When Al4 Ba1 Cu9 [R-3m, rhombohedral] is calculated with r²SCAN, the bulk modulus B_0 is 93 GPa.

When Cu1 F6 Nb8 S16 Si2 [P3m1, trigonal] is calculated with vdW-DF3-opt2, the formation enthalpy is -1.6 eV atom⁻¹.

We ran r2SCAN+rVV10 on Rb31Ga(BF4)2Br24Cl6 [R3m] and found that its bulk modulus B_0 is 16 GPa.

When K2 S3 Ti1 [Cmcm, orthorhombic] is calculated with HSE, the calculated smallest direct gap is 2.05 eV.

We ran r²SCAN on Ra1 S4 W1 [I41/acd, tetragonal] and found that its shear modulus is 4 GPa and its modulus of elasticity is 11 GPa.

When Zr2RhB6 [Pbam] is calculated with r²SCAN, the shear modulus is 183 GPa and the modulus of elasticity is 442 GPa.

When Ge3 Si3 Ti10 [P-62m, hexagonal] is calculated with r²SCAN, the shear modulus is 96 GPa and the modulus of elasticity is 235 GPa.

When V2O5 [P42/mbc] is calculated with r²SCAN, the calculated E_g is 1.7 eV. In experiments on V2O5 (orthorhombic layered (Pmmn)), the optical gap is 2.38 eV (optical reflectance).

We ran r²SCAN on Hf1 Pd3 Zr2 [P4mm, tetragonal] and found that its net spin moment is 0.0 μ_B/atom.

When kilchoanite (tricalcium disilicate) is calculated with a hybrid's calculation of manganese's light (HSE06 ΔSCF on r2SCAN+U's structure, scaled to measurement), the Mn²⁺ emission energy is 2.17 eV.

When As1 I7 Sc6 Te7 [R32, rhombohedral] is calculated with r2SCAN+D4, the formation enthalpy is -1.2 eV atom⁻¹.

We ran r2SCAN+U+rVV10 on CuSeO4 (copper selenate) [P-1, triclinic] and found that its volume is 12 Å3/atom.